Calculated properties

- Au4PdSc (space group C2/m): PET-OMAD-S (machine-learned potential) volume 16.7 Å³ per atom
- Te2AsPS (space group C2/m): DFT-LDA volume 23.2 Å³ per atom
- Cd3Mg2S2Te3 (space group I-4m2): SevenNet-0 (machine-learned potential) volume 31.2 Å³ per atom
- GeS (germanium monosulfide) (space group P3m1): rev-vdW-DF2 volume 23.4 Å³ per atom; vs measured: GeS (Pnma): volume 20.48 Å³/atom (diffraction)